LDA run on strontium silver gold antimonide (Sr2AgAuSb2) [No. 187] (remark: doubtful) finished: density of states within about 0.2 eV of the Fermi level = 0.050 states/eV per atom
PBE run on TaVRe intermetallic [No. 74] finished: density of states within about 0.2 eV of the Fermi level = 0.886 states/eV per atom
PBE run on MgY4Co intermetallic [No. 216] finished: volume = 26.2 Å³ per atom
PBE run on tantalum niobium tungsten carbide (Ta3Nb4WC4) [No. 156] (remark: doubtful: it includes the strain energy of another functional's geometry) finished: formation energy = -0.54 eV per atom
PBEsol run on Ti3TaIrCu5 [Amm2], at 8 GPa finished: volume = 13.2 Å³ per atom
PBEsol run on Ag [Fm-3m] finished: volume = 16.8 Å³ per atom [measured: volume = 16.87 Å³/atom (diffraction)]
PBE run on zinc manganese oxide (ZnMn2O4) [No. 141] finished: net magnetic moment = 0.00 μB per atom
PET-OMat-S (machine-learned potential) run on Ge2Si [C2/m] (remark: without LO-TO splitting) finished: highest zone-center phonon frequency = 450 cm⁻¹
PET-MAD-S 1.6 (machine-learned potential) run on Ti2P4S [No. 187] finished: volume = 21.9 Å³ per atom
r2SCAN run on niobium vanadium molybdenum oxide (NbVMoO8) [No. 8], +2% axial strain in the [001] direction finished: calculated band gap = 1.32 eV
LDA run on hafnium vanadium oxide (Hf3VO8) [No. 38] finished: net magnetic moment = 0.08 μB per atom
PBEsol run on rubidium nitride (RbN2) [No. 139], biaxially strained by -1.5% in the (100) plane finished: lattice constant c = 6.733 Å, density = 3.046 g/cm³, mean distance to the nearest neighbour = 1.709 Å, shortest distance from N to its first shell of neighbours = 1.173 Å, longest distance from N to its first shell of neighbours = 1.173 Å, strain normal to the (100) plane = 1.715 %